First-principles data

DFT-LDA run on hexagonal MnGe (space group P6/mmm) finished: volume = 14.0 Å³ per atom
revTPSS run on tetragonal Ni₃Au₂Zn₃ (space group P-4m2), -0.75% uniaxial strain along [001] finished: volume = 12.8 Å³ per atom
DFT (r2SCAN) run on trigonal Tl₃ClBr₂ (space group P-3m1) finished: volume = 35.9 Å³ per atom
DFT (r2SCAN) run on tetragonal CuMo₇ (space group P4/mmm) finished: volume = 15.3 Å³ per atom
DFT (r2SCAN) run on tetragonal Li₁₀Zn₄O₉ (space group P4₂/nmc), +1% biaxial strain in the (001) plane finished: volume = 9.5 Å³ per atom
DFT (r2SCAN) run on monoclinic Sc₂Mn₂Ga₂C (space group C2/m), at 20 GPa finished: volume = 12.9 Å³ per atom
r2SCAN+D3(BJ) run on CCl3F3Ge (space group C2/m) finished: volume = 21.7 Å³ per atom
PET-OMat-S (machine-learned potential) run on ZrCo2Ge3 (space group I4/mmm) finished: volume = 15.6 Å³ per atom
r2SCAN+D3(BJ) run on C2I4O2Pt2 (space group C2/c), +1.6% biaxial strain in the (010) plane finished: volume = 29.3 Å³ per atom
DFT-LDA run on cubic AgBC₄N₄ (space group P-43m), -1.6% biaxial strain in the (001) plane finished: volume = 17.9 Å³ per atom
DFT (r2SCAN) run on Mo2Co5NiAl4 (space group I4/mmm) finished: volume = 11.8 Å³ per atom
GFN1-xTB (tight binding) run on h-BN (space group P63/mmc), -1.5% biaxial strain in the (0001) plane finished: volume = 9.0 Å³ per atom; vs measured: unstrained BN (P63/mmc): volume = 9.04 Å³/atom (diffraction)